Computed values

crystal & space group & case & measured & method & remark & calculated band gap [eV] \\
\hline
Y$_{2}$SSe$_{2}$ & Immm & - & - & DD-r2SCANH & - & 2.26 \\
MgPtZn & Pm & - & - & HISS & - & 0.00 \\
Hg2Zn3Se4Te & R3m & +0.5% biaxial strain in the (0001) plane & - & DFT-PBEsol & - & 0.00 \\
HfVI$_{6}$ & C2/m & - & - & GW (G0W0 from r2SCAN) & - & 2.01 \\
Ti2W & I4/mmm & - & - & DFT-HSE06 & - & 0.00 \\
RbNaAsH & P3m1 & on the lattice of CsNaAsH & - & DFT-HSE06 & - & 1.22 \\
Ga$_{7}$N$_{2}$P$_{2}$As$_{3}$ & R3m & - & - & PBE0 & doubtful: the k-points may have missed a band edge, or a crossing of bands & 0.46 \\
Li2CN2 & I4/mmm & - & - & DFT-r2SCAN & - & 4.05 \\
Hf$_{5}$ZrO$_{6}$ & P-6 & [1-100], [0001] shear strain component = +3% & - & DFT-PBEsol & - & 0.00 \\
SnGeAs$_{2}$Se$_{2}$ & Pnna & - & - & DD-r2SCANH & - & 2.10 \\
GeSnSe$_{2}$ & C2/m & - & - & DFT-r2SCAN & - & 0.00 \\
Ba3ZnN2O & P4/mmm & - & - & GW (G0W0 from HSE06) & - & 1.51 \\
YZrIr2Al & I-4m2 & -2.4% uniaxial strain along [001] & - & DFT-PBEsol & - & 0.00 \\
CsPbCO$_{3}$F & P-6m2 & - & optical gap 4.15 eV (at an unstated temperature, by UV-visible diffuse reflectance) & DFT-HSE06 & - & 4.74 \\
AlAsO4 & Cmcm & on the lattice of AlPO4 & - & evGW@r2SCAN & - & 7.39 \\
Mg$_{6}$NiPtPd$_{4}$ & I4/mmm & +1.6% uniaxial deformation along [001] & - & AM05 & - & 0.00 \\